Calculated properties

| Formula | Space group | observed | Method | Remark | Calculated bandgap energy [eV] |
|---|---|---|---|---|---|
| rhombohedral Sr$_{24}$Ca$_7$GeO$_{32}$ | R3m | - | r²SCAN | - | 2.86 |
| monoclinic Ge$_2$Te$_3$ | C2/c | - | r²SCAN+rVV10 | - | 0.81 |
| tetragonal Be$_2$TeSe | I$\bar{4}$2d | - | an optimally tuned hybrid with spin-orbit coupling | - | 3.26 |
| tetragonal Ta$_2$Te | P4/nmm | - | HSE | - | 0.00 |
| triclinic BaCaGdBiO$_6$ | P$\bar{1}$ | - | HSE | - | 3.48 |
| tetragonal Zr$_4$Cu$_3$ | I4/mmm | - | r²SCAN | - | 0.00 |
| N-niobium pentoxide | - | Nb2O5 (amorphous): band gap 3.4 eV | HSE | - | 3.04 |
| K2AgVS4 | Fddd | - | an optimally tuned hybrid with spin-orbit coupling | - | 3.13 |
| tetragonal Ag$_2$CdSiS$_4$ | I$\bar{4}$2m | Ag2CdSiS4 (Pmn21): band gap 2.56 eV (powder, diffuse reflectance) | HSEsol | - | 2.07 |
| monoclinic MgSc$_2$Te$_4$ | C2/m | - | HSE | - | 1.30 |
| trirutile-type nickel tantalate | - | - | HSE | - | 4.43 |
| rhombohedral CuGePS | R3m | - | HSE | - | 0.64 |
| orthorhombic Li$_2$CdSnS$_4$ | Pmn2$_1$ | band gap 3.26 eV (powder, diffuse reflectance) | G0W0 with spin-orbit coupling | - | 3.65 |
| orthorhombic CuGaTeS | I2$_1$2$_1$2$_1$ | - | HSE | - | 1.35 |
| perovskite dysprosium orthogallate | - | - | HSE | 4f levels left out | 5.74 |
| Ba3Ho4O9 | R32 | - | HSE | 4f levels left out | 4.77 |
| BiAsTe3 | R3m | - | HSE | - | 0.72 |
| monoclinic HgZn$_7$P$_8$Se$_8$S$_{16}$ | C2 | - | G0W0 with spin-orbit coupling | - | 2.71 |
| trigonal Mg$_2$CdO$_3$ | P$\bar{3}$m1 | - | evGW0 | - | 4.60 |
| Li4Fe3Ti3Nb2O16 | P1 | - | HSE | - | 1.64 |
| wurtzstannite copper zinc germanium sulfide | - | band gap 2.14 eV (wurtz-stannite, indirect, E parallel to b, extrapolated to 0 K, polarised optical absorption) | DD-r²SCANH with spin-orbit coupling | - | 1.88 |
| monoclinic BaMg$_2$Ga$_2$N$_4$ | Cm | - | DD-r²SCANH with spin-orbit coupling | - | 3.62 |
| RuAl3 | P42/mnm | - | HSE | - | 0.45 |
| trigonal In$_2$VTe$_4$ | P$\bar{3}$m1 | - | HSE | - | 1.13 |